Compound	Space group	System	Functional	Remark	Result	measured
AlGaIn2P2As2	Pm, #6	Pm-type order, 62% pairs of dissimilar atoms	PBE	-	volume 24.9 Å³/atom	-
CdNa	Pmmn, #59	-	MACE-MPA-0 (machine-learned potential)	doubtful: it relaxed to a cell whose proportions differ from the given one's by over 8%	volume 26.5 Å³/atom	-
L12 NiAu3	-	pressure: 6 GPa	EAM (force field)	without LO-TO splitting	top optical phonon 170 cm-1	-
Sn2SiGeO8	Immm, #71	biaxial ε∥ = +1%, (001) plane	rigid-ion Morse (force field)	-	volume 10.5 Å³/atom	-
GeSi7C8	P3m1	-	PBE	-	hole mass (harmonic mean over directions) 0.617 m_e; shear modulus (Hill average) 180.6 GPa; Young's modulus (Hill average) 420.0 GPa; elastic constant C11 473.8 GPa; elastic constant C12 101.3 GPa	-
SnSiO4	P2_1, #4	-	r²SCAN+D3(BJ)	-	calculated smallest direct gap 3.163 eV	-
HfPtS4	P2/m	+0.8% uniaxial strain along [001]	PBE+D3(BJ)	-	calculated band gap 0.64 eV	-
Mg2SiO4	P-3m1, #164	biaxial ε∥ = -1.5%, (10-10) plane	PET-OMat-S+D3(BJ) (machine-learned potential)	without LO-TO splitting	top optical phonon 990 cm-1	unstrained Mg2SiO4 (Fd-3m): highest zone-centre phonon 834 cm⁻¹ (Raman)
ZrGeO4	P-42_1m, #113	-	PBE	-	density 5.528 g/cm³; mean distance to the nearest neighbour 1.955 Å; lattice constant a 4.686 Å; lattice constant c 6.235 Å; mean distance from the Zr site to its 6 nearest neighbours 2.103 Å	-
PtSnS3Se	-	two-dimensional structure, +6% uniaxial strain along the shortest lattice vector	PBE	-	calculated band gap 1.13 eV	-
Zr3Si3P8	P-6, #174	-	optB88-vdW	-	density of states within about 0.4 eV of the Fermi level 0.346 states/eV per atom	-
AlLu2YN4	R3m, #160	-	SevenNet-l3i5 (machine-learned potential)	-	bulk modulus 179 GPa	-
Heusler Pd2MnSb	Fm-3m, #225	[001] axis strained by +1.6%, remaining dimensions unchanged	PBEsol	-	density of states within about 0.2 eV of the Fermi level 0.424 states/eV per atom; mean Fermi velocity 5.443 10⁵ m/s; spin polarisation near the Fermi level -16.34 %; largest spin moment on one atom 3.959 μB; energy relative to the unstrained cell 1.614 meV/atom; uniaxial stress, positive in tension 2.028 GPa	unstrained Pd2MnSb (Fm-3m): ordered moment 4.4 μB (for Mn, magnetic and neutron diffraction study)
Mo2Ru3	P-3m1	-	PW91	-	density of states within about 0.2 eV of the Fermi level 1.008 states/eV per atom	-
TiFeLaBaO6	F-43m, #216	-	r2SCAN	-	lattice constant a 7.924 Å; density 6.354 g/cm³; mean distance to the nearest neighbour 2.130 Å	-
NbRu2Al	Fm-3m	at 1.5 GPa	RPBE	-	volume 14.9 Å³/atom	NbRu2Al (Fm-3m) at ambient pressure: volume 14.43 Å³/atom (diffraction)